GaMg2SbN4(110) surface [Pc]
functional: r2SCAN meta-GGA
remark: may be polar
E_surf: 1.55 J/m^2

LiAu3Ga [P21/m]
functional: r2SCAN meta-GGA
net spin moment: 0.00 μB per atom

Dy2HfO5 [C2/c]
functional: HSE06 hybrid DFT
remark: 4f levels left out
theoretical E_gap: 4.96 eV

Sb8Te3 [R-3m], (0001) surface
functional: r²SCAN+D4
E_surf: 0.18 J/m^2

Ga2Fe3Mn3 [Pmmm]
functional: r2SCAN meta-GGA
net spin moment: 0.00 μB per atom

La3ScO6 [R-3]
functional: r2SCAN meta-GGA
mean atomic volume: 16.5 Å3/atom

BiAsSe3 [R3m]
functional: HSE06+D3
theoretical minimum direct band gap: 0.57 eV
theoretical Eg (with SOC): 0.25 eV
density: 7.12 g/cc
energy above the convex hull of competing phases: 44 meV/atom

3R-InAgO2
functional: r2SCAN meta-GGA
theoretical minimum direct band gap: 1.51 eV
experiment: smallest direct gap 3.0 eV (3-layer polytype, powder, diffuse reflectance)

InMgPr [P-62m]
functional: r2SCAN meta-GGA
formation enthalpy: -0.54 eV atom⁻¹

Al3Ba3N5 [P-1]
functional: r2SCAN meta-GGA
mean atomic volume: 16.2 Å3/atom

enargite-type Cu3SbS4
functional: r2SCAN meta-GGA
bulk modulus K: 76 GPa

zinc-blende CdTe(110) surface
functional: r2SCAN meta-GGA
remark: on (110), next to Cd and Te
r2SCAN H2(g) dissociative chemisorption barrier: 1.381 eV
H2 dissociation TS energy (r2SCAN): 1.38 eV
EFS(H2 dissociation, adjacent fragments, r²SCAN): 1.28 eV

Al8Mn4Zr [I4/mmm]
functional: r2SCAN meta-GGA
average formation energy E_f for a vacancy set: 1.82 eV

CaMgS2 [R-3m]
functional: HSE06 hybrid DFT
theoretical minimum direct band gap: 4.71 eV

tetragonal SnSrO3
functional: r2SCAN meta-GGA
mean atomic volume: 13.3 Å3/atom
experiment: SnSrO3 (Pnma): volume 13.13 Å³/atom (diffraction)

Ga2Ca3S6 [R-3m]
functional: r²SCAN+rVV10
bulk modulus K: 46 GPa